Hf2ZrCN2 (space group P-3m1), neutral C vacancy, 24-atom cell, from the pure elements; DFT (PBE); ΔEf: 1.98 eV
Cd₃CoS₄ (space group Amm2); DFT (PBE); lattice parameter a: 4.064 Å; b lattice parameter: 8.167 Å; c-axis lattice parameter: 11.56 Å; density: 4.537 g/cm^3; mean NN distance: 2.426 Å; average nearest-neighbor distance around S (CN = 4): 2.502 Å
Bi₂NbVO₈ (space group I4̄m2); WC; harmonic mean of the directional hole effective masses: 0.681 m0
(101̄0)-oriented Pd₆GeSi₂ surface (space group P6̄2m), 5.7-Å-thick slab; optB88-vdW; density of electronic states g(E) within roughly 0.2 eV on either side of the Fermi level: 0.308 states/eV per atom
α-germanium monoselenide (space group Pnma), 2D sheet, layer count 2; rev-vdW-DF2; electron affinity: 3.70 eV [expt.: GeSe (Pnma): electron affinity = 4.27 eV (ionisation energy less the band gap)]
SnMgO2 (space group P4/nmm), (100) surface, 9.3 Å film; MACE-MPA-0+D3(BJ) (machine-learned potential); E_surf: 0.92 J/m²
GaS (gallium monosulfide) (space group P6₃mc), 2D sheet, layer count 1; PBE+D3(BJ); ionization potential (IP): 6.32 eV [expt.: GaS (P63/mmc): ionisation energy = 6.5 eV]
Zn₃S₂Se (space group Imm2); PBE+D4 (remark: doubtful: it includes the strain energy of another functional's geometry); formation energy from the elements: -0.85 eV per atom